| Crystal | Space group | System | Method | Remark | Calculated energy band gap [eV] | observed |
|---|---|---|---|---|---|---|
| SrCuO6I | P312 | +1.5% uniaxial strain along [1-100] | HISS | - | 3.41 | - |
| ordered Ga₀.₂Al₀.₈N | I4̄ | at 2.5 GPa | DFT (LDA) | - | 3.32 | - |
| ZnPbAs₂ | R3m | - | DFT-HSE06 | - | 0.00 | - |
| HfTaNbC₃ | P4mm | - | r2SCAN+rVV10 | - | 0.00 | - |
| PbSe (lead selenide) | R3̄m | - | DFT-HSE06 | - | 0.70 | PbSe (Fm-3m): band gap = 0.28 eV (direct) |
| AgAuCl₄ (silver tetrachloroaurate) | C2/c | - | HSE06+D3(BJ) | - | 1.95 | - |
| Rb₂CuBr₃Cl | Amm2 | on the lattice of Rb2AgBr3Cl | PBEsol+DMFT | - | 0.00 | - |
| Rb3CuI2 | Immm | +1.5% biaxial strain in the (001) plane, other dimensions held | DFT-PBEsol | - | 2.33 | - |
| W4Ag | I4/mmm | - | DFT-HSE06 | - | 0.00 | - |
| CaAg₄P₂ | Cmmm | at 2.5 GPa | DFT-HSE06 | - | 0.00 | - |
| chalcopyrite copper indium sulfide | - | - | DFT-PBEsol | doubtful: the gap is so narrow that the bands may be crossed or inverted | 0.02 | band gap = 1.53 eV (chalcopyrite, single crystal, 300 K, spectroscopic ellipsometry) |
| Ra₂AuInO₄ | P4/mmm | +0.75% biaxial strain in the (110) plane | B3PW91 | doubtful: the step to a band edge, which was taken from another method's bands, may not hold here | 2.95 | - |
| ordered In₀.₇₅Al₀.₂₅Sb₀.₇₅As₀.₂₅ | Cm | - | r2SCAN-L | - | 0.29 | - |
| RbInW2O8 | P-3m1 | - | evGW0@r2SCAN | - | 7.09 | - |
| SrMg₂InSn | I4mm | - | DFT-HSE06 | - | 0.00 | - |
| rhombohedral selenium | R3̄ | at 2 GPa | DD-PBE0 | - | 1.64 | Se (rhombohedral (Se6 rings), R-3) at ambient pressure: band gap = 1.9 eV |
| Ba₃Ca₄O₇ | Immm | on the lattice of Ba3Sr4O7 | DFT-HSE06 | - | 3.83 | - |
| AlB₃As₄ | R3m | - | DFT-HSE06 | - | 0.62 | - |
| CdSiP2 | I-42d | +1.5% uniaxial strain along [100] | DFT-PBEsol | - | 1.18 | unstrained CdSiP2 (I-42d): band gap = 2.2 eV |
| Ir4NiAu | P4/mmm | - | HISS | - | 0.00 | - |
| CrTiSi₃C₅ | P3m1 | -0.5% biaxial strain in the (0001) plane | r2SCANh | - | 0.73 | - |
| YLaInSn | F4̄3m | - | BEEF-vdW | - | 0.00 | - |
| Ba4PbTeSe4 | I4/m | on the lattice of Sr4PbTeSe4 | DFT-HSE06 | - | 1.93 | - |
| AuAl | P213 | on the lattice of PdAl | DFT-HSE06 | - | 0.00 | unstrained AuAl (phase not stated): band gap = 0 eV (metallic, no gap) |
| Ba2HFI2 | P-4m2 | +1.6% uniaxial strain along [110] | GLLB-SC | - | 6.35 | - |
| ordered PbS₀.₈Te₀.₂ | R3̄m | -1% biaxial strain in the (11-20) plane | DFT-PBEsol | - | 0.17 | - |
| HfIrAu₂ | P4/mmm | - | rSCAN | - | 0.00 | - |
| CaTiSb₂ | R3m | - | HSE12 | - | 0.00 | - |
| VNb4 | R-3m | on the lattice of VMo4 | BLYP | - | 0.00 | - |
| CdAl4As4S | R3m | +1% biaxial strain in the (10-10) plane | DFT (LDA) | - | 1.21 | - |
| TaNiGa | F4̄3m | +2% biaxial strain in the (001) plane | DFT-HSE06 | - | 0.29 | - |
| InGa₂N₃ | I4̄m2 | - | DFT-HSE06 | - | 1.81 | - |